At the DFT-PBEsol level, AgCuCdSnSeS3 (P1) shows a volume of 22.9 Å³ per atom.

According to DFT-r2SCAN, MgNOSc (No. 123) (uniaxially strained by +1.2% along [001]) has a mean transverse strain of -0.269 %.

At the r2SCAN+rVV10 level, SSeSi (No. 46) (remark: doubtful: it relaxed to a cell whose proportions differ from the given one's by over 8%) shows a volume of 26.4 Å³ per atom.

At the DFT-HSE06 level, CdPb₂Se₄Sn (No. 160) (uniaxially strained by -0.8% along [0001]) shows a lattice constant a of 4.270 Å, a lattice constant c of 41.21 Å, a density of 7.361 g/cm³, a mean distance to the nearest neighbour of 2.977 Å, a shortest distance from Sn to its first shell of neighbours of 3.003 Å and a longest distance from Sn to its first shell of neighbours of 3.005 Å.

According to HSE06+D3(BJ), BiGeInS (No. 156) has a theoretical band gap of 0.50 eV.

At the MACE-MPA-0 (machine-learned potential) level, Zr2TaSiC4 (P3m1) (+1.5% biaxial strain in the (11-20) plane) shows a volume of 14.7 Å³ per atom.

According to DFT-PBEsol, C₃Cd₂N₆Zn (No. 12) (under biaxial strain of +2% in the (010) plane) has a lowest optical phonon at the zone centre (negative if imaginary) of 82.67 cm⁻¹, a mean electronic relative permittivity of 4.757 and a long-wavelength refractive index (mean over directions) of 2.181.

At the DFT-PBEsol level, Al₂GaIn (No. 123) shows a lowest optical phonon at the zone centre (negative if imaginary) of 42.49 cm⁻¹.

At the vdW-DF-cx level, CSi₇ (No. 146) shows a density of states within about 0.2 eV of the Fermi level of 0.124 states/eV per atom.

According to HSE12s, Ti4AlC2S (P-6m2) has a lowest optical phonon at the zone centre (negative if imaginary) of 131.8 cm⁻¹.

According to rVV10, Br₅ClHg₄I₂ (No. 42) has an energy of formation of -0.63 eV per atom.

At the DFT-r2SCAN level, AgI₆InNaY (No. 146) shows a density of 4.559 g/cm³, a mean distance to the nearest neighbour of 3.098 Å, a lattice constant a of 7.866 Å, a lattice constant c of 22.35 Å, a mean distance from Na to its 6 nearest neighbours of 3.253 Å and a mean distance from Ag to its 6 nearest neighbours of 3.089 Å.

According to DFT-PBEsol, TaVGe2Si2 (Amm2) has an energy of formation of -0.33 eV per atom.

According to AM05, V2Ga (I4/mmm) has an energy of formation of -0.24 eV per atom.

According to DFT-HSE06, CsLiSnF6 (P312) (on the lattice of CsLiTiF6) has a theoretical smallest direct gap of 7.901 eV.

At the DFT-PBEsol level, HfNNb₂ (No. 129) shows a volume of 14.7 Å³ per atom.

According to MACE-MPA-0 (machine-learned potential), Ag₅Nb (No. 123) has an energy of formation of 0.09 eV per atom.

According to DFT-PBEsol, Cs3RbLi2P2 (Pm) (+3% uniaxial strain along [100]) (remark: doubtful) has a mean electronic relative permittivity of 6.463 and a long-wavelength refractive index (mean over directions) of 2.542.

According to BEEF-vdW, Hg2Pd3 (C2/m) has a density of states within about 0.2 eV of the Fermi level of 0.436 states/eV per atom.

At the SevenNet-0 (machine-learned potential) level, CHf₂N₃Nb₂ (No. 164) shows a shear modulus (Hill average) of 97.72 GPa, a Young's modulus (Hill average) of 264.7 GPa, an elastic constant C11 of 425.6 GPa, an elastic constant C12 of 255.2 GPa, an elastic constant C13 of 227.6 GPa and an elastic constant C33 of 458.3 GPa.

According to TASK, AgAuCl₆SnSr (No. 146) has a theoretical band gap of 3.55 eV.

According to PET-OMat-S (machine-learned potential), Au₂LuMgZn₂ (No. 164) (remark: without LO-TO splitting) has a top optical phonon of 232 cm⁻¹.

According to SG4, HfO₃Pb (No. 161) has a volume of 13.9 Å³ per atom. As measured, HfO3Pb (Pbam) has a volume of 13.97 Å³/atom (diffraction).

According to DFT-PBEsol, CN₂Nb₂Ta (No. 38) (remark: without LO-TO splitting) has a top optical phonon of 638 cm⁻¹.